Simulation summary

We ran r2SCAN on Ti5IrGa2 [I4/mmm] and found that its lattice constant a is 4.539 Å and its lattice constant c is 12.02 Å.
We ran r2SCAN on a P atom occupying a Se lattice site in Sr3SeTe2 [C2/m] (1 in 5) and found that its lattice constant a is 8.070 Å, its lattice constant b is 13.86 Å, its lattice constant c is 4.658 Å, its mean distance from the doped site to its 6 nearest neighbours is 3.217 Å and its change in volume per atom is -0.035 %.
When a Zn atom occupying an Al lattice site (next to 3 As and 1 P) in Ga5Al3P6As2 [Cm] (1 in 6) is calculated with r2SCAN, the lattice constant a is 12.93 Å, the lattice constant b is 3.866 Å, the lattice constant c is 13.58 Å, the mean distance from the doped site to its 4 nearest neighbours is 2.412 Å and the change in volume per atom is -0.248 %.
When La6RhSb2 [P31m] is calculated with r2SCAN, the lattice constant a is 8.749 Å and the lattice constant c is 4.228 Å.
When Se substituting for S in Hg2ZnSTe2 [I-4m2] (1 in 5) is calculated with r2SCAN, the lattice constant a is 4.398 Å, the lattice constant c is 18.67 Å, the mean distance from the doped site to its 4 nearest neighbours is 2.704 Å and the change in volume per atom is 0.821 %.
We ran PBEsol on Rh4Ni [C2/m] and found that its lattice constant a is 4.597 Å, its lattice constant b is 2.651 Å, its lattice constant c is 10.76 Å, its density is 12.03 g/cm³, its mean distance to the nearest neighbour is 2.592 Å and its mean distance from Ni to its 12 nearest neighbours is 2.603 Å.
When an Au atom occupying a Pd lattice site in Ca3PdAg2 [P4/mmm] (1 in 4) is calculated with r2SCAN, the lattice constant a is 3.648 Å, the lattice constant c is 10.81 Å, the mean distance from the doped site to its 8 nearest neighbours is 3.102 Å and the change in volume per atom is 0.840 %.
We ran r2SCAN+D3(BJ) on a Sc atom occupying a W lattice site in WMo3Se8 [P-6m2] (1 in 4) and found that its lattice constant a is 3.325 Å, its lattice constant c is 25.94 Å, its mean distance from the doped site to its 6 nearest neighbours is 2.600 Å and its change in volume per atom is 1.067 %.
When a Ni atom occupying a Cu lattice site in stannite Cu2HgSiTe4 (1 in 10) is calculated with r2SCAN, the lattice constant a is 6.138 Å, the lattice constant c is 11.83 Å, the mean distance from the doped site to its 4 nearest neighbours is 2.478 Å and the change in volume per atom is -0.518 %.
We ran r2SCAN on K substituting for La (next to 3 As and 3 Se) in La8As4PSe3 [R-3m] (1 in 16) and found that its lattice constant a is 8.732 Å, its lattice constant c is 21.34 Å, its mean distance from the doped site to its 6 nearest neighbours is 3.192 Å and its change in volume per atom is 1.106 %.
When TiNbW2N4 [Amm2] is calculated with r2SCAN, the lattice constant a is 2.882 Å, the lattice constant b is 5.643 Å and the lattice constant c is 9.989 Å.
We ran HSE06 on Zn3Ta2O8 [C2/c] and found that its lattice constant a is 8.866 Å, its lattice constant b is 8.433 Å, its lattice constant c is 9.544 Å and its β of the conventional cell is 115.7 °. In experiments on it, a = 9.499, b = 8.411, c = 8.881 Å (single crystal, single-crystal X-ray diffraction, on the paper's own axes).